Calculations on ScSbIn2O6 (R3, rhombohedral) (m/n superlattice, m = 2, n = 2) with PBEsol yield a formation energy of -1.96 eV per atom.
Calculations on Hf3Ti3Te4Se2 (R32, rhombohedral) (m/n superlattice, m = 1, n = 1) with WC (remark: doubtful: it includes the strain energy of another functional's geometry) yield a formation energy of -0.86 eV per atom.
With PET-OMAD-S (machine-learned potential), we obtain for KInSb (C2/m) a formation energy of -0.36 eV per atom.
With PBEsol, we obtain for Ti2Mo2GeSi (P4mm, tetragonal) a formation energy of -0.32 eV per atom.
With MACE-MPA-0+D3(BJ) (machine-learned potential), we obtain for BaSr2SnO (P4/mmm, tetragonal) a formation energy of -1.60 eV per atom.
With LAK, we obtain for ZrTa2N (P4/nmm, tetragonal) a formation energy of -0.90 eV per atom.
Calculations on HfTiTe4 (C2/m, monoclinic) with vdW-DF2 (remark: doubtful: it includes the strain energy of another functional's geometry) yield a formation energy of -0.68 eV per atom.
With RPA@r2SCAN, we obtain for VRu2Zn (P4/mmm) a formation energy of -0.25 eV per atom.
Calculations on TiVB2 (Amm2, orthorhombic) (m/n superlattice, m = 1, n = 1) with PET-OMAD-S (machine-learned potential) yield a formation energy of -0.90 eV per atom.
With HSE06, we obtain for TaFe2Ni2Zn (Imm2) (1 + 1 superlattice) (remark: doubtful: it includes the strain energy of another functional's geometry) a formation energy of 0.01 eV per atom.
Calculations on Rb2AgAuC4 (Pmmm) (1 + 1 superlattice) with HSE06 yield a formation energy of 0.26 eV per atom.
Calculations on Rb2Pt3Se2S2 (Fmm2, orthorhombic) (m/n superlattice, m = 1, n = 1) with PBEsol yield a formation energy of -0.69 eV per atom.
Calculations on Pd2AgHg (P4/mmm, tetragonal) with MACE-MPA-0 (machine-learned potential) yield a formation energy of -0.12 eV per atom.
With RPA@r2SCAN, we obtain for NiC (Cmcm, orthorhombic) a formation energy of 0.62 eV per atom.
Calculations on PbCu2O3 (Pmmn, orthorhombic) with TM (remark: doubtful: it includes the strain energy of another functional's geometry) yield a formation energy of -0.69 eV per atom.
With PET-OMat-S (machine-learned potential), we obtain for FeCoC (P2/m, monoclinic) (m/n superlattice, m = 1, n = 1) a formation energy of 0.04 eV per atom.
Calculations on HfTiN (P2/m, monoclinic) with r2SCAN yield a formation energy of -1.38 eV per atom.
With PBEsol, we obtain for D03 TaW3 a formation energy of -0.09 eV per atom.
Calculations on Ti2TaWMo2Co2 (Pmm2, orthorhombic) (m/n superlattice, m = 2, n = 2) with PBEsol yield a formation energy of -0.05 eV per atom.
Calculations on Zr2InAl (Cmmm, orthorhombic) with HSE06 (remark: doubtful: it includes the strain energy of another functional's geometry) yield a formation energy of -0.43 eV per atom.
With HSE06, we obtain for AuCuCoSn (Pmmm, orthorhombic) a formation energy of 0.22 eV per atom.
With N12, we obtain for MgAlY6C2 (P4/mmm, tetragonal) (m/n superlattice, m = 2, n = 2) (remark: doubtful: it includes the strain energy of another functional's geometry) a formation energy of -0.27 eV per atom.
Calculations on LiBaCaCuO4 (Pmm2, orthorhombic) (m/n superlattice, m = 2, n = 2) with PBEsol yield a formation energy of -1.97 eV per atom.
With HSE06, we obtain for anti-Ruddlesden–Popper Ca4As2O (I4/mmm) a formation energy of -1.82 eV per atom.
Calculations on FeNi2 (P-3m1, trigonal) with AM05 (remark: doubtful: it includes the strain energy of another functional's geometry) yield a formation energy of -0.02 eV per atom.
With rSCAN, we obtain for Sc2Ti2GaGe (P4mm) (1 + 1 superlattice) a formation energy of -0.68 eV per atom.
With r2SCAN, we obtain for LaZrCo2Si2 (P-3m1, trigonal) a formation energy of -0.66 eV per atom.
With LDA, we obtain for BaSrNi2S6 (P-3m1, trigonal) (m/n superlattice, m = 2, n = 2) (remark: doubtful: it includes the strain energy of another functional's geometry) a formation energy of -1.03 eV per atom.
With r2SCAN, we obtain for TaTiCo2Pt2Al2 (Pmm2, orthorhombic) (m/n superlattice, m = 1, n = 1) a formation energy of -0.53 eV per atom.
With PET-OMat-S (machine-learned potential), we obtain for PtAuAl (Cmmm) (1 + 1 superlattice) a formation energy of -0.57 eV per atom.
With RPA@PBEsol, we obtain for L21 FeCo2Al (remark: doubtful: it includes the strain energy of another functional's geometry) a formation energy of -0.33 eV per atom. Experiment gives FeCo2Al (alloy, Pm-3m) a formation enthalpy of -90 kJ/mol (298 K, high-temperature direct synthesis calorimetry).
Calculations on Sc4AuCu2Cd (R-3m, rhombohedral) with HSE06 yield a formation energy of -0.43 eV per atom.